Computed values

Task: estimate the r²SCAN result for SrMg2Sb2O8 [R-3].
Answer: V/N 13 Å³/atom

Q: What does LDA give for LiNi3 [Pmm2]?
A: The min. optical phonon freq. at Γ (imag. as negative) is 132.9 cm-1.

Task: estimate the GGA-PBEsol result for ZnNi4Sc [F-43m].
Answer: min. optical phonon freq. at Γ (imag. as negative) 105.6 cm-1

Task: estimate the r²SCAN result for In3Ni2 [P-3m1] (+1.2% strain applied along the [0001] axis).
Answer: avg. transverse strain εT -0.295 %

Task: estimate the r2SCAN+D3(BJ) result for Re2Mo2SSe7 [Cm] (-0.8% strain applied along the [001] axis).
Answer: V/N 20 Å³/atom

Q: What does optB88-vdW give for In2Ba3O6 [I4/mmm] (-1.5% strain applied along the [100] axis)?
A: The mh* (harmonic average over directions) is 1.018 m0.

Task: estimate the HSE result for BeHg3S4 [P-43m].
Answer: bulk modulus B0 68 GPa

Q: What does evGW@r2SCAN give for Al2YInN4 [P3m1]?
A: The calculated bandgap energy is 2.7 eV.

Q: What does HSE12s give for Co3Mn [P-6m2]?
A: The N(E) within ~0.2 eV of EF is 0.330 states/eV per atom, the spin polarization near the Fermi level is -41.04 % and the largest atomic spin magnetic moment is 3.759 Bohr magnetons.
As measured, Co0.75Mn0.25 (alloy, Fm-3m) has an ordered moment of 0.6 μB (for Co, average moment).

Task: estimate the r²SCAN result for Li2RbTlTeSe [Pm] (biaxially strained by -1.5% in the (001) plane).
Answer: calculated bandgap energy 1.7 eV

Q: What does r2SCAN+SOC give for ZnAg2BaSi [Imm2]?
A: The E_form is -0.2 eV per atom.

Q: What does r²SCAN give for H8NC3Cl [P21/c]?
A: The a is 5.258 Å, the unit-cell parameter b is 14.98 Å, the lattice parameter c is 7.563 Å, the theoretical density is 1.255 g/cm3, the mean NN distance is 1.156 Å and the angle β between the conventional lattice vectors a and c is 123.8 degrees.
As measured, it has a = 5.255 Å (single crystal, 293 K, single-crystal X-ray diffraction, on the paper's own axes).

Q: What does r²SCAN give for Cd2STe [R3m]?
A: The E_form is -0.6 eV per atom.

Q: What does GGA-PBEsol give for MoCl3 [Pm-3m] (pressure: 1 GPa) (remark: doubtful)?
A: The absorption index k at 193 nm is 1.017.

Q: What does rev-vdW-DF2 give for LaH2Cl [R-3m]?
A: The bulk modulus B0 is 34 GPa.

Task: estimate the r²SCAN result for Rb2HfClBr5 [I4mm] (remark: doubtful).
Answer: electron band mass 1.41 m0

Task: estimate the WC result for Nb2Au2SeS5 [Cm] (remark: doubtful: it includes the strain energy of another functional's geometry).
Answer: E_form -0.7 eV per atom

Q: What does HSE06+D3 give for C6H10Cl4N4Pt [P-1]?
A: The distance from Cl to its farthest first-shell neighbor is 2.303 Å.

Task: estimate the r²SCAN result for AlAuSr2 [Amm2].
Answer: calculated bandgap energy 0.0 eV

Task: estimate the rev-vdW-DF2 result for AlAu [P21/m].
Answer: N(E) within ~0.2 eV of EF 0.236 states/eV per atom

Task: estimate the LDA result for Hf3AlN [Cmcm] (remark: doubtful: it includes the strain energy of another functional's geometry).
Answer: E_form -1.1 eV per atom

Task: estimate the LDA result for SnHf3Se7Te [P3m1].
Answer: N(E) within ~0.4 eV of EF 0.198 states/eV per atom

Q: What does TM give for Co2MgAsP [Fmm2] (I4mm ordered phase)?
A: The N(E) within ~0.4 eV of EF is 0.622 states/eV per atom.

Q: What does PBEsol+DMFT give for HfTa3Cr4 [P4/mmm]?
A: The maximum long-time d-shell magnetic moment in the paramagnetic phase is 0.500 Bohr magnetons, the largest instantaneous d-shell moment m_inst is 1.992 Bohr magnetons and the QP mass enhancement is 1.384.